Cd6ZnSe3Te4 in R3m / SevenNet-l3i5+D3(BJ) (machine-learned potential) / lowest ω_opt(Γ) (< 0 if imaginary) 14.44 cm-1
Nb5Ni in P4/mmm / DFT (PBEsol) / DOS near E_F (about ±0.2 eV) 1.181 states/eV per atom / Voigt–Reuss–Hill shear modulus 35.09 GPa / E_VRH 99.16 GPa / C11 250.0 GPa / C12 185.5 GPa / C13 141.1 GPa
Sc3AlO in Pm-3m / RPA@r2SCAN / formation energy from the elements -1.50 eV per atom
ZnAlBO4 in I-4, -1.6% biaxial strain in the (001) plane / r2SCAN+D4 / volume per atom 9.9 Å^3/atom
Mg2Ge2P3As in C2 / HISS / theoretical E_g 2.28 eV
ScGa2AlN4 in P3m1 / hybrid DFT (HSE06) / theoretical minimum vertical band gap 3.714 eV
lanthanum oxyselenide in P-3m1, at 0.5 GPa / HSEsol / theoretical minimum vertical band gap 3.549 eV
Li2BaSnO4 in I-42m / rigid-ion Morse (force field) / C44 10.20 GPa / ν_H 0.362 / longitudinal wave velocity of the polycrystalline aggregate 4.424 km s⁻¹ / aggregate shear-wave velocity V_S 2.059 km s⁻¹ / elastic-constant Debye temperature T_D 287.1 K
orthorhombic OsB2 in Pmmn, at 6 GPa / DFT (PBEsol) / volume per atom 8.9 Å^3/atom [measured: OsB2 (Pmmn) at ambient pressure: volume 9.14 Å³/atom (diffraction)]
Ti2Co in I4/mcm / PET-OMat-S (machine-learned potential) / lowest ω_opt(Γ) (< 0 if imaginary) 106.1 cm-1
Sr2GeN2F2 in P-3m1 / DFT (r2SCAN) / static dielectric constant 6.9
RaO2 in C2/m / DFT (r2SCAN) / static dielectric constant 13.3
Cd2MgS3 in P63mc / r2SCANh / theoretical E_g 2.74 eV
CaLaNiCu in Amm2, -4.5% uniaxial strain along [001], other dimensions held / PET-OMAD-S (machine-learned potential) (remark: doubtful: it relaxed to a cell whose proportions differ from the given one's by over 8%; without LO-TO splitting) / highest phonon wavenumber at q = 0 (without LO–TO splitting) 197 cm-1
HfCuSn in P6_3mc, +2% uniaxial strain along [1-100] / SCAN+rVV10 / DOS near E_F (about ±0.2 eV) 0.345 states/eV per atom
HfWPt4 in Pmmm / rev-vdW-DF2 (remark: doubtful: it includes the strain energy of another functional's geometry) / formation energy from the elements -0.67 eV per atom
AlB2-type chromium diboride in P6/mmm, +2.25% shear strain between [1-100] and [11-20] / r2SCAN+SOC / DOS near E_F (about ±0.2 eV) 0.395 states/eV per atom / largest atomic spin magnetic moment 2.157 μB / maximum absolute local orbital moment 0.010 μB [measured: unstrained CrB2 (hexagonal C32 (AlB2-type), P6/mmm): ordered moment 0.5 μB (single crystal, for Cr, neutron scattering)]
molybdenum(IV) sulfide in R-3m / vdW-DF (remark: without LO-TO splitting) / highest phonon wavenumber at q = 0 (without LO–TO splitting) 368 cm-1 [measured: MoS2 (P63/mmc): highest zone-centre phonon 470 cm⁻¹ (300 K, infrared reflectivity)]
TaVTi4Ga2 in I4/mmm, +2% biaxial strain in the (001) plane / DFT (LDA) / theoretical E_g 0.00 eV
K2HgSe in Fm-3m / PET-MAD-S 1.6 (machine-learned potential) / longitudinal wave velocity of the polycrystalline aggregate 2.497 km s⁻¹ / aggregate shear-wave velocity V_S 1.321 km s⁻¹ / elastic-constant Debye temperature T_D 139.8 K
IrGa2 in P-62m / hybrid DFT (HSE06) / theoretical E_g 0.00 eV
Cd7Se3Te4 in R3m / DFT (r2SCAN) / direction-averaged hole mass m_h (harmonic mean) 0.262 m_e
fluorite-type strontium chloride in Fm-3m, +2.4% biaxial strain in the (111) plane, other dimensions held / hybrid DFT (HSE06) / theoretical E_g 6.29 eV [measured: unstrained SrCl2 (Fm-3m): band gap 7.5 eV]
MgTa2Zr in P4mm / LAK / formation energy from the elements 0.17 eV per atom
Cs2AgIrCl6 in P-3m1 / DFT (r2SCAN) / lowest ω_opt(Γ) (< 0 if imaginary) 40.29 cm-1
In5B2Sb7 in I-4m2 / PET-OMat-S (machine-learned potential) / bulk modulus 47 GPa
Ti2TaAlC2 in P63mc / DFT (PBEsol) / lowest ω_opt(Γ) (< 0 if imaginary) 61.51 cm-1 / phonon-induced electrical resistivity parallel to the basal plane at 300 K 25.91 μΩ·cm / phonon contribution to the c-axis resistivity at 300 K 40.22 μΩ·cm / λ 0.247 / electron mean free path λ (300 K) 8.164 nm
Cs4Na2AsP in P-6m2 / hybrid DFT (HSE06) (remark: doubtful: it relaxed to a cell whose proportions differ from the given one's by over 8%) / theoretical minimum vertical band gap 0.764 eV
zinc-blende CdS in F-43m / PET-OMAD-S+D3(BJ) (machine-learned potential) / lattice thermal conductivity at 300 K, averaged over x, y and z 13.11 W/(m·K) / mean phonon thermal conductivity κ_ph at 300 K, excluding phonon-isotope scattering 13.77 W/(m·K) [measured: CdS (P63mc): thermal conductivity 20 W/(m K) (283 K, handbook value)]
CSi3 in P2/m / DFT (r2SCAN) / mean distance between the carbon site and the 4 closest atoms 1.836 Å
Li4SSe in R-3m / DFT (PBEsol) / static dielectric constant 7.7
ZrTi2InC in P4/mmm / DFT (PBEsol) / DOS near E_F (about ±0.2 eV) 0.781 states/eV per atom / Voigt–Reuss–Hill shear modulus 89.05 GPa / E_VRH 223.7 GPa / C11 295.8 GPa / C12 90.84 GPa / C13 73.16 GPa